First-principles data

Formula & Symmetry & Case & Functional & Volume [Å³/atom] & measured \\
\hline
RhCu7 & P-6m2 & at 5 GPa & PBEsol & 12.6 & - \\
SiCP2 & P21 & - & PET-OMat-S (machine-learned potential) & 14.5 & - \\
Co$_3$Ni$_5$ & I$\bar{4}$m2 & - & HSE06 & 11.2 & - \\
Rh$_3$CuAl$_4$ & P4/mmm & - & SevenNet-0 (machine-learned potential) & 13.5 & - \\
HfTi$_5$C$_4$ & P3m1 & under an applied pressure of 8 GPa & OFR2 & 12.1 & - \\
LaGdNi$_4$Ga$_2$ & P$\bar{6}$m2 & under an applied pressure of 8 GPa & PBEsol & 15.6 & - \\
LiHfRhSn & F$\bar{4}$3m & - & M06-SX & 16.3 & - \\
Dy$_2$Si$_2$O$_7$ & C2/m & - & PBEsol & 13.0 & Dy2Si2O7 (P-1): volume 12.03 Å³/atom (293 K, diffraction) \\
ZrTiNbSb & I4/mmm & - & HISS & 19.3 & - \\
Al$_6$N$_3$P$_2$As & Pmm2 & - & PBEsol & 12.4 & - \\
ZnS$_2$C$_2$Se$_6$F$_6$ & R$\bar{3}$ & under an applied pressure of 6 GPa & r²SCAN+D3(BJ) & 16.0 & - \\
Sn$_2$Ta$_2$SSe$_7$ & P3m1 & under biaxial strain of -1.6% in the (0001) plane & r²SCAN+D3(BJ) & 23.3 & - \\
bixbyite In2O3 & Ia-3 & +0.75% biaxial strain in the (111) plane & r2SCAN & 13.3 & unstrained In2O3 (Ia-3): volume 12.94 Å³/atom (diffraction) \\
WTa$_2$S$_4$Se$_2$ & P$\bar{6}$m2 & - & r²SCAN+D3(BJ) & 20.3 & - \\
Sr3TiFe2O9 & P4/mmm & -1.6% uniaxial strain along [110] & PBEsol & 11.1 & - \\
CaTiPb$_2$O$_6$ & P4mm & under biaxial strain of +0.75% in the (001) plane & r2SCAN & 14.0 & - \\
Hg7O3Cl2 & Pbcm & - & r2SCAN & 22.7 & volume 22.09 Å³/atom (diffraction) \\
Pt3AuZn4 & P4/mmm & - & r2SCAN & 14.6 & - \\
CdZn$_5$Se$_4$Te$_2$ & P31m & under biaxial strain of -0.8% in the (0001) plane & r2SCAN & 25.3 & - \\
BaSr$_2$Ti$_3$O$_9$ & P4/mmm & under biaxial strain of +1% in the (100) plane & PET-OMAD-S (machine-learned potential) & 12.2 & - \\
Cu$_5$SnSi & P4/mmm & under uniaxial strain of -1% in the [110] direction & r2SCAN & 13.9 & - \\
CO$_2$ & P4$_2$/mnm & - & TPSS & 10.3 & CO2 (Pa-3): volume 14.82 Å³/atom (150 K, diffraction) \\
GaAl$_3$BP$_5$ & R3m & under biaxial strain of -0.5% in the (10$\bar{1}$0) plane & PBEsol & 18.5 & - \\
Ru3In2B2 & Cmmm & - & r²SCAN+SOC & 13.1 & - \\